{"formula": "BaSrLa2Ir", "sg": "P4/mmm", "xc": "r2SCAN", "resistivity times mean free path along worst axis [×10⁻¹⁶ Ω m²]": 32.3}
{"formula": "ABW-type LiZnPO4·H2O", "xc": "r2SCAN", "electrons per atom (filled shells, O 2p)": 5.1, "band centre from the valence band top (filled shells, O 2p) [eV]": -2.90}
{"formula": "Th2Hg", "sg": "I4/mcm", "xc": "r2SCAN", "mean Bader charge (Th) [e]": 0.66, "mean Bader charge (Hg) [e]": -1.32}
{"formula": "ZrTaSn", "sg": "I4/mmm", "xc": "r2SCAN", "absorption of a small sphere in water (400 to 700 nm) [μm²/μm³]": 15, "absorption of a small sphere in water (700 to 1350 nm) [μm²/μm³]": 5.1}
{"formula": "Y5P4Se", "sg": "C2/m", "xc": "r2SCAN", "states at the Fermi level per eV per atom of its element (Y 4d)": 0.29, "states at the Fermi level per eV per atom of its element (P 3p)": 0.059, "states at the Fermi level per eV per atom of its element (Se 4p)": 0.043}
{"formula": "RuPd3In4", "sg": "P4/mmm", "xc": "r2SCAN", "interband ε2 (3 eV)": 7.9, "interband ε2 (5 eV)": 8.3}
{"formula": "La2Au4GaGe3", "sg": "P-4m2", "xc": "r2SCAN", "unscreened plasma energy of free electrons [eV]": 4.67, "least unscreened plasma energy over polarisations [eV]": 3.79, "lowest plasmon [eV]": 13.02, "sunlight absorbed by an opaque piece [%]": 42, "daylight through a 10 nm film [%]": 23, "width of hyperbolic range [eV]": 0.00}
{"formula": "Ba11Nb6S28", "sg": "P1", "xc": "r2SCAN+rVV10", "electron effective mass [m_e]": 0.90}
{"formula": "La2Pt3Al4Si", "sg": "P-4m2", "xc": "r2SCAN", "reflectance (450 nm) [%]": 50, "reflectance (550 nm) [%]": 50, "reflectance (633 nm) [%]": 54, "reflectance (650 nm) [%]": 55}
{"formula": "C16H11MnN4O3", "sg": "P-1", "xc": "r2SCAN+rVV10", "computed band gap [eV]": 2.55}
{"formula": "MgAg8Sn2", "sg": "C2/m", "xc": "r2SCAN", "resistivity times mean free path along worst axis [×10⁻¹⁶ Ω m²]": 15.9}
{"formula": "ordered Zr0.5Ti0.5O2", "sg": "I41md", "xc": "HSE06", "computed least direct gap [eV]": 4.10, "computed band gap with spin-orbit coupling [eV]": 3.90, "observed": "Zr0.5Ti0.5O2 (alloy, Pbcn): band gap 3.65 eV (diffuse reflectance at room temperature)"}
{"formula": "Ti4AuIn", "sg": "Cmmm", "xc": "r2SCAN", "colour CIELAB (L*)": 81, "colour CIELAB (a*)": -1, "colour CIELAB (b*)": 6, "colour CIELAB (C*)": 6}
{"formula": "Rb2TcI2Cl4", "sg": "I4/mmm", "xc": "r2SCAN+rVV10", "mean spins with what they induce (Tc) [μB]": 3}
{"formula": "Na3In3RhO8", "sg": "R-3m", "xc": "HSE06", "sizes of the largest moments within atomic spheres (Rh) [μB]": 0.65}
{"formula": "Ti4PTe5", "sg": "C2/m", "xc": "r2SCAN", "magnetic moment [μB/atom]": 0.00}
{"formula": "Sc2(SeO3)(SeO4)(TeO3)", "sg": "P21/c", "xc": "r2SCAN", "field gradient Vzz (Te) [×10²¹ V/m²]": -48.7, "field gradient's asymmetry (Te)": 0.23}
{"formula": "Na3PtPu3S8", "sg": "R-3m", "xc": "r2SCAN", "magnetisation [T]": 0.48}
{"formula": "FrHF2", "sg": "I4/mcm", "xc": "r2SCAN", "mean Bader basin volume (Fr) [Å³]": 39.9, "mean Bader basin volume (H) [Å³]": 1.0, "mean Bader basin volume (F) [Å³]": 18.3}
{"formula": "AgMn7O12", "sg": "Im-3", "xc": "r2SCAN+U", "field gradient Vzz (Ag) [×10²¹ V/m²]": 0.00, "field gradient Vzz (O) [×10²¹ V/m²]": -8.62, "field gradient's asymmetry (O)": 0.65, "quadrupole coupling size (O) [MHz]": 5.34, "highest NQR line (O) [MHz]": 1.50}
{"formula": "LaPt4Si12", "sg": "Im-3", "xc": "r2SCAN", "nearest neighbours (Si–Si) [Å]": 2.37, "nearest neighbours (Pt–Si) [Å]": 2.44, "nearest neighbours (La–Si) [Å]": 3.25}
{"formula": "Tm2Au", "sg": "Pnma", "xc": "r2SCAN", "remark": "metallic, and in good metals electrons carry most of the heat", "bulk over shear modulus": 2.58, "longitudinal sound speed [km/s]": 3.09, "transverse sound speed [km/s]": 1.56, "mean sound speed [km/s]": 1.75, "Debye temperature [K]": 179, "minimum lattice thermal conductivity [W/(m K)]": 0.41}
{"formula": "Co2ZnAl3", "sg": "P4/mmm", "xc": "r2SCAN", "shear modulus [GPa]": 83.3, "Young's modulus [GPa]": 209, "Poisson ratio": 0.25, "density [g/cm³]": 5.84, "hydrostatic bulk modulus [GPa]": 140, "universal anisotropy index": 0.76}
{"formula": "Y6Ge2As3Se", "sg": "C2/m", "xc": "r2SCAN", "states at the Fermi level per eV per atom of its element (Y 4d)": 0.25, "states at the Fermi level per eV per atom of its element (Ge 4s)": 0.003, "states at the Fermi level per eV per atom of its element (Ge 4p)": 0.73, "states at the Fermi level per eV per atom of its element (As 4s)": 0.002, "states at the Fermi level per eV per atom of its element (As 4p)": 0.15, "states at the Fermi level per eV per atom of its element (Se 4p)": 0.054}
{"formula": "WNi2Zn", "sg": "P4/mmm", "xc": "r2SCAN", "interband ε2 (0.5 eV)": 46, "interband ε2 (0.75 eV)": 38, "interband ε2 (1 eV)": 33, "interband ε2 (1.25 eV)": 29, "interband ε2 (1.5 eV)": 28, "interband ε2 (2 eV)": 21}
{"formula": "Li2BaAsH", "sg": "Cmcm", "xc": "r2SCAN shifted to the HSE06 gap", "refractive index at 589 nm (along a)": 2.82, "refractive index at 589 nm (along b)": 3.12, "refractive index at 589 nm (along c)": 3.12}
{"formula": "Tl8TeCl6", "sg": "R-3", "xc": "r2SCAN+rVV10", "band centre from the valence band top (filled shells, Te 5p) [eV]": -1.02, "electrons per atom (filled shells, Cl 3p)": 5.4, "band centre from the valence band top (filled shells, Cl 3p) [eV]": -2.99}
{"formula": "SrGeSe3", "sg": "C2/m", "xc": "r2SCAN+rVV10", "volume [Å³/atom]": 27.5}
{"formula": "SnNS", "sg": "P21/c", "xc": "r2SCAN+rVV10", "mean Bader basin volume (Sn) [Å³]": 26.9, "mean Bader basin volume (N) [Å³]": 19.4, "mean Bader basin volume (S) [Å³]": 27.1}
{"formula": "C9H9NNaO7PS", "sg": "P-1", "xc": "r2SCAN+rVV10", "energy above hull [meV/atom]": 240, "cohesive energy [eV/atom]": 4.91, "density [g/cm³]": 1.80}
{"formula": "TlTaOBr4", "sg": "C2", "xc": "r2SCAN+rVV10", "electron mass within layers [m_e]": 0.57, "electron density of states mass [m_e]": 2.6, "effective density of conduction states at 300 K [per cm³]": 1e+20, "distance to the next conduction band [eV]": 2.31, "hole mass [m_e]": 0.67, "hole mass within layers [m_e]": 0.53}
{"formula": "TiPtAl", "sg": "P-62m", "xc": "r2SCAN", "formation energy [eV/atom]": -0.97}